Simulation summary

Task: estimate the PET-MAD-S 1.6 (machine-learned potential) result for cubic boron phosphide.
Answer: volume 11.7 Å³ per atom
In experiments on it, the volume is 11.77 Å³/atom (diffraction).

Task: estimate the DFT (PBE) result for B20 nickel monosilicide [P2_13].
Answer: volume 11.5 Å³ per atom
As measured, NiSi (Pnma) has a volume of 12.09 Å³/atom (diffraction).

Task: estimate the DFT (PBE) result for CuNa3I4 [R-3m].
Answer: volume 31.5 Å³ per atom

Q: What does DFT (PBE) give for CuTlI3 [P6_3/mmc]?
A: The volume is 35.6 Å³ per atom.

Q: What does rev-vdW-DF2 give for Ge2OF2 [C2/m] (-0.5% biaxial strain in the (001) plane)?
A: The volume is 16.1 Å³ per atom.

Q: What does PET-OMat-S (machine-learned potential) give for VNbP2 [P3m1] (at 6 GPa)?
A: The volume is 17.5 Å³ per atom.

Q: What does MACE-MPA-0 (machine-learned potential) give for YPdTlO4 [I4mm]?
A: The volume is 13.4 Å³ per atom.

Task: estimate the PET-OMat-S (machine-learned potential) result for rutile nickel fluoride [P4_2/mnm] ((001) plane strained biaxially by -1.2%).
Answer: volume 11.3 Å³ per atom
In the lab, unstrained NiF2 (P42/mnm) shows a volume of 11.11 Å³/atom (diffraction).

Q: What does DFT (r2SCAN) give for B2 iron monoaluminide?
A: The volume is 11.6 Å³ per atom.
Experiment gives FeAl (Pm-3m) a volume of 12.32 Å³/atom (diffraction).

Q: What does DFT (PBE) give for ordered NaTa0.5Nb0.5O3 [P4/mmm] ((001) plane strained biaxially by -1%)?
A: The volume is 12.4 Å³ per atom.

Task: estimate the SevenNet-0 (machine-learned potential) result for Si2GeSn [Pmma].
Answer: volume 24.3 Å³ per atom

Task: estimate the PBE+D3 result for ZnMgPF [P-6m2].
Answer: volume 17.5 Å³ per atom